According to MACE-MPA-0+D3(BJ) (machine-learned potential), YAlN2 in P-4m2, tetragonal has a compression modulus of 133 GPa.
According to MACE-MPA-0 (machine-learned potential), Ni4MnCu3 in I4/mmm has a compression modulus of 159 GPa.
According to MACE-MPA-0 (machine-learned potential), CrFe2CoNi8 in P4/mmm, tetragonal has a compression modulus of 204 GPa.
At the PET-OMat-S+D3(BJ) (machine-learned potential) level, BaCl2 in P-62m shows a compression modulus of 36 GPa. Measurements on BaCl2 (Pnma) find a bulk modulus of 47.2 GPa.
At the Stillinger-Weber (force field) level, HgCd3S3Te in Cm, monoclinic shows a compression modulus of 57 GPa.
According to GGA-PBEsol, body-centered cubic wolfram has a compression modulus of 325 GPa. Measurements on it find a bulk modulus of 311.5 GPa (273 K, adiabatic, from single-crystal elastic constants).
At the LAK level, α-elemental tin shows a compression modulus of 36 GPa. In the lab, it shows a bulk modulus of 42.5 GPa (semiconducting form).
According to MACE-MPA-0+D3(BJ) (machine-learned potential), InGa2AlSe6 in Cm, monoclinic (remark: doubtful: it relaxed to a cell whose proportions differ from the given one's by over 8%) has a compression modulus of 55 GPa.
According to PET-OMat-S (machine-learned potential), cubic Li3Bi in Fm-3m has a compression modulus of 27 GPa.
According to SevenNet-0 (machine-learned potential), MgHf2Nb in Pmm2, orthorhombic has a compression modulus of 91 GPa.
According to WC, ZnHgSeTe in P3m1, trigonal has a compression modulus of 54 GPa.
At the DFT-LDA level, willemite-II trisilicon tetranitride shows a compression modulus of 263 GPa. Measurements on Si3N4 (P63/m) find a bulk modulus of 270 GPa (equation of state).
According to MACE-MPA-0 (machine-learned potential), Ga2Al2N3P in Cm, monoclinic has a compression modulus of 121 GPa.
According to SevenNet-l3i5 (machine-learned potential), TiPtSi in Pnma, orthorhombic (at the lattice parameters of ZrPtSi) has a compression modulus of 91 GPa.
According to PET-OMAD-S+D3(BJ) (machine-learned potential), ordered Sc0.5In0.5N in P3m1, trigonal has a compression modulus of 144 GPa.
At the SevenNet-l3i5 (machine-learned potential) level, CrFe2Al in Fm-3m shows a compression modulus of 198 GPa.
At the rigid-ion Morse (force field) level, Sc2ZnO4 in R3m, rhombohedral shows a compression modulus of 167 GPa.
According to SevenNet-0 (machine-learned potential), rock-salt AgCl in Fm-3m has a compression modulus of 40 GPa. Measurements on it find a bulk modulus of 44.19 GPa (rock salt, single crystal, 293 K, adiabatic, ultrasonic pulse).
At the PET-OMat-S (machine-learned potential) level, NiCuAl in P3m1, trigonal shows a compression modulus of 134 GPa.
According to MACE-MPA-0 (machine-learned potential), Sc2Y2AlN5 in R3m, rhombohedral has a compression modulus of 185 GPa.
According to GGA-PBEsol, ordered AlSb0.75As0.25 in P-43m, cubic has a compression modulus of 57 GPa.
At the MACE-MPA-0 (machine-learned potential) level, ordered NiSi0.75Ge0.25 in Pm, monoclinic shows a compression modulus of 157 GPa.
According to PET-MAD-S 1.6 (machine-learned potential), ordered W0.5Mo0.5O2 in P21/c, monoclinic has a compression modulus of 273 GPa.
According to rev-vdW-DF2, TiAlC2 in P4/mmm has a compression modulus of 217 GPa.
At the MACE-MPA-0+D3(BJ) (machine-learned potential) level, CaSrSn2O6 in Fm-3m, cubic shows a compression modulus of 153 GPa.
According to PET-OMAD-S (machine-learned potential), ordered HgS0.5Te0.5 in R3m, rhombohedral has a compression modulus of 46 GPa.
According to PET-OMat-S (machine-learned potential), Hg2Cd5S6Te in R3m, rhombohedral has a compression modulus of 48 GPa.
At the GGA-PBE level, Y2ScInN4 in R-3m, rhombohedral shows a compression modulus of 167 GPa.
According to PET-OMAD-S (machine-learned potential), Al3As2Sb in I-4m2 has a compression modulus of 60 GPa.
According to PET-OMAD-S (machine-learned potential), TaWB2 in R-3m, rhombohedral has a compression modulus of 261 GPa. When Ta0.5W0.5B (alloy, Cmcm) is measured, the bulk modulus is 337 GPa (radial X-ray diffraction in a diamond-anvil cell).
According to EAM (force field), hcp palladium has a compression modulus of 192 GPa. In the lab, Pd (fcc, Fm-3m) shows a bulk modulus of 181 GPa.
At the GGA-PBE level, titanium orthosilicate (TiSiO4) in F-43m, cubic shows a compression modulus of 112 GPa.